Q: What does HSE06+D3(BJ) give for a neutral missing O atom (site 1 of 3) in V₃O₇ (No. 59) (40-atom cell)?
A: The theoretical largest Eg near the Fermi energy is 1.448 eV, the theoretical occupied-unoccupied gap is 0.464 eV, the cell spin magnetic moment is 6 μB and the largest single-site spin moment (m_max) is 1.273 μB.

Q: What does HSE06 hybrid DFT give for a Se atom occupying a P lattice site in Cd₄RbP₂As (No. 166) (12.5% Se)?
A: The theoretical largest Eg near the Fermi energy is 0.375 eV and the theoretical occupied-unoccupied gap is 0.000 eV.

Task: estimate the HSE06 hybrid DFT result for a W atom occupying a Li lattice site (site 1 of 2) in hexagonal LiO (6.25% W).
Answer: theoretical largest Eg near the Fermi energy 2.817 eV and theoretical occupied-unoccupied gap 0.000 eV
When undoped LiO (P63/mmc) is measured, the optical gap is 3.0 eV (powder, 295 K, UV/Vis diffuse reflectance).

Q: What does HSE12 give for NiF₄ (No. 2)?
A: The theoretical largest Eg near the Fermi energy is 6.221 eV, the theoretical occupied-unoccupied gap is 6.221 eV and the largest single-site spin moment (m_max) is 1.811 μB.

Task: estimate the DD-RSH-CAM result for orthorhombic CaGeO₃ perovskite.
Answer: theoretical largest Eg near the Fermi energy 5.411 eV and theoretical occupied-unoccupied gap 5.411 eV

Task: estimate the r2SCAN meta-GGA result for NbSi₇N₈O₄ (No. 1) (middle pair) (remark: doubtful: the cell isn't fully relaxed).
Answer: theoretical largest Eg near the Fermi energy 2.533 eV and theoretical occupied-unoccupied gap 0.941 eV

Task: estimate the HSE06 hybrid DFT result for an As atom occupying a Se lattice site in stannite SnCdCu₂Se₄ (No. 121) (1 in 16).
Answer: theoretical largest Eg near the Fermi energy 0.393 eV and theoretical occupied-unoccupied gap 0.000 eV
As measured, undoped SnCdCu2Se4 (tetragonal, I-42m) has a band gap of 0.96 eV.

Task: estimate the DD-RSH-CAM result for Co substituting for Sn in ilmenite-type ZnSnO3 (R-3) (1 in 8) (remark: doubtful).
Answer: theoretical largest Eg near the Fermi energy 4.594 eV
Measurements on undoped ZnSnO3 (R-3) find a band gap of 3.7 eV (powder, optical absorption).